At the r2SCAN+D3(BJ) level, HfZr3S3Se5 (Cm) (at 4 GPa) shows a V/N of 22.3 Å3/atom.
At the MVS level, Zr12In2BiPb (Fm-3) (remark: doubtful: the average over energy may be far from the value at the Fermi level itself, and can even change the other way) shows a near-Fermi-level density of states (DOS, window half-width ≈ 0.4 eV) of 1.140 states/eV per atom.
At the HSE06+D3(BJ) level, Lu2Br5 (P21/m) (+3% uniaxial strain along [010]) shows a calculated band gap of 0.00 eV.
At the HSE06+D3(BJ) level, C3F6 (P-1) (external pressure of 2 GPa) shows a calculated band gap of 6.61 eV.
At the HISS level, CrPt9Ag2 (P4/mmm) shows a magnetic moment per atom of 0.27 μB per atom.
At the evGW0@r2SCAN level, Ga2Se2Te (I41md) (+1.5% biaxial strain in the (001) plane, other dimensions held) shows a calculated minimum direct band gap of 3.180 eV.
According to AM05, SrPdGa (P-62m) has a near-Fermi-level density of states (DOS, window half-width ≈ 0.2 eV) of 0.542 states/eV per atom.
According to HSE, Ta3Pd (Cmmm) has a bulk elastic modulus of 209 GPa.
According to MACE-MPA-0 (machine-learned potential), Al6O (R-3m) has a V/N of 21.7 Å3/atom.
According to GGA-PBEsol, ordered Mg1.5Zn0.5PbS2Se (P1) has a volumetric mass density of 4.474 g/cm^3, an average nearest-neighbour interatomic distance of 2.476 Å, an a of 6.358 Å, a unit-cell edge length b of 7.454 Å, a cell length c of 7.541 Å and an average distance from the Pb site to its 4 nearest neighbors of 2.910 Å.
According to LDA, α-quartz SiO2 (under +3.6% shear between [11-20] and [0001]) has a calculated minimum direct band gap of 6.009 eV. In the lab, unstrained SiO2 (P42/mnm) shows an optical gap of 8.75 eV (single crystal, 290 K, optical absorption threshold).
At the HSE level, Li2CaPbCl6 (R3) (under uniaxial strain of +1.5% in the [0001] direction) shows a calculated band gap of 5.34 eV.
According to r²SCAN, FrLiHgTe2 (I-4m2) has a strong-absorption onset (α = 10 μm⁻¹) of 1.971 eV, a reflectance (589 nm) of 29.05 %, a refractive index n (λ = 589 nm) of 3.151, an imaginary refractive index (589 nm) of 0.731, a refractive index n (λ = 193 nm) of 1.413 and an imaginary refractive index (193 nm) of 1.847.
According to GGA-PBEsol, Cu3SF8 (C222) has a magnetic moment per atom of 0.08 μB per atom.
According to r2SCAN+D3(BJ), C10H10Cl4N2Pt (C2/m) (external pressure of 6 GPa) has a calculated minimum direct band gap of 1.206 eV.
At the MS0 level, Ca2Co3Zn (R-3m) shows a magnetic moment per atom of 0.65 μB per atom.